Compound & Space group & System & experiment & Theory & Remark & Result \\
\hline
Pr2CuFeO6 & P2_1/c, No. 14 & - & - & r²SCAN+U & 4f moments left out & largest atomic magnetic moment 3.77 Bohr magnetons; saturation magnetisation μ_0M_s 0.30 T; lowest energy among non-FM spin configurations, referenced to FM -190 meV per magnetic atom \\
W2Fe21B6 & Fm-3m, No. 225 & - & - & r²SCAN & - & atomic volume 10 Å3/atom \\
AlTaO4 & C2/m, No. 12 & temperature: 300 & thermal conductivity = 3.9 W/(m K) (polycrystal, 94.5% dense, 298 K, laser flash with DSC heat capacity) & HSE06 & - & c-axis κ_l at T = 300 K obtained by solving the BTE at the HSE06 level 14.91 W/mK \\
MgHf2N3 & Pnma, No. 62 & - & - & r²SCAN & - & ρ_calc 10.46 g/cc; formation energy with respect to competing phases 5 meV atom⁻¹; cohesive energy E_c 6.57 eV per atom; D(E_F) 0.15 per eV per atom \\
PbTe3 & P2_1/m, No. 11 & - & - & a photodiode's simulation (drift-diffusion, with HSE06's gap and AMSET on r²SCAN's bands) & - & photodiode f_3dB 7.39 GHz; bandwidth × quantum efficiency 7.39 GHz; saturation photocurrent per unit area 1276.0 A/cm²; quantum efficiency η at λ = 780 nm 100 % \\
In2AlN3 & Cmc2_1, No. 36 & - & - & r²SCANh & - & calculated band gap 2.0 eV \\
LiSnP & R-3m, No. 166 & - & - & HSE06 & - & calculated band gap 0.0 eV \\
Al2SiTe & I-42d, No. 122 & - & - & r²SCAN & - & phononic thermal conductivity κ_ph parallel to the crystallographic a axis at 300 K from the BTE at the r2SCAN level 16.20 W/mK; κ_L along b at 300 K (r2SCAN, phonon BTE) 16.20 W/mK; lattice contribution to the c-axis thermal conductivity at 300 K from Boltzmann transport theory at the r2SCAN level 14.81 W/mK; mean free path above which phonons carry half of the heat at 300 K (Boltzmann transport, r²SCAN) 184.9 nm; κ_L (avg., isotopically pure, 300 K, r2SCAN-BTE) 16.55 W/mK; Γ_4ph/Γ_total of heat-carrying phonons at 300 K (r2SCAN, BTE) 7.7 % \\
CuAl2-type FeSn2 & - & double counting: fixed, kelvin: 600 & - & r²SCAN+DMFT at 600 K with a fixed double counting & - & relative resistivity variation (assumed scattering rate 1/τ → 0.1/τ) 14 %; electronic thermal conductivity κ_e in the paramagnetic state at 600 K from DMFT 10.6 W/mK \\
TaW & Pm-3m & - & - & the bands' velocities (r²SCAN, with PBEsol's spin-orbit correction) & - & r2SCAN plasma frequency 7.86 eV \\
HfS2 & Pnma, No. 62 & - & - & r²SCAN & - & highest principal lattice thermal conductivity (LTC) at 300 K from an r2SCAN phonon BTE calculation 3.09 W/mK \\
Fe5(PO4)4 & P-1, No. 2 & - & - & r²SCAN+U & the magnetic order is undecided & total magnetic moment per atom 0.1 μB per atom \\
SrSiF6 & R-3m, No. 166 & - & - & r²SCAN+rVV10 & - & formation energy -3.9 eV per atom \\
Be4TeO7 & F-43m, No. 216 & - & - & Boltzmann equation in r²SCAN & - & r2SCAN Boltzmann-transport lattice thermal conductivity anisotropy (highest/lowest direction) at 300 K 1.00; lattice thermal conductivity along the least conductive direction at 300 K (BTE, r2SCAN) 68.00 W/mK; mean relative phonon linewidth at 300 K (r2SCAN) 0.3 %; Tr(κ_L)/3 at 300 K from DFT (r2SCAN) and the Boltzmann transport equation 68.00 W/mK \\
Ba4Zr3TiO12 & P4/mmm & - & - & HSE06 & - & calculated band gap 3.4 eV \\
MgHgSe2 & Pmn2_1, No. 31 & - & - & derived from AMSET without the carriers' screening of phonons (r²SCAN's bands fitted to HSE06's, with spin-orbit coupling), and from the phonons' Boltzmann equation (r²SCAN+rVV10) & - & maximum n-type thermoelectric figure of merit at 600 K (κ_L scaled from 300 K) 0.35 \\